Simulation summary

compound, symmetry, system, experiment, functional, average volume per atom [Å^3/atom]
CoPd3Ge2, P3m1, -, -, GGA-PBEsol, 14.0
tetragonal AgSc₂, No. 139, -, -, MACE-MPA-0 (machine-learned potential), 22.3
TaNb4N5, R-3m, at 4.5 GPa, -, GGA-PBEsol, 10.4
orthorhombic AuRb₄I₂Cl, No. 65, -, -, r²SCAN, 45.7
orthorhombic NiTaSi₃, No. 65, -, -, PET-OMat-S (machine-learned potential), 14.4
hexagonal LaFI₂, No. 194, -, -, PBEsol+D3(BJ), 28.1
hexagonal TaN, No. 194, -, volume 9.89 Å³/atom (diffraction), PET-OMAD-S (machine-learned potential), 10.4
Sr4Sn3Si, Pmm2, -3% uniaxial strain along [001], -, MACE-MPA-0 (machine-learned potential), 32.5
monoclinic AuPtF₄, No. 12, -, -, SevenNet-0 (machine-learned potential), 16.7
orthorhombic ordered Hf₀.₅Ti₀.₅Cr₂, No. 51, -4.5% strain applied along the [100] axis, -, GGA-PBEsol, 13.5
monoclinic BiAs₇Se₁₂, No. 6, -, -, rVV10, 26.4
orthorhombic CuFe₂Sr₃O₈, No. 47, -, -, r²SCAN, 12.0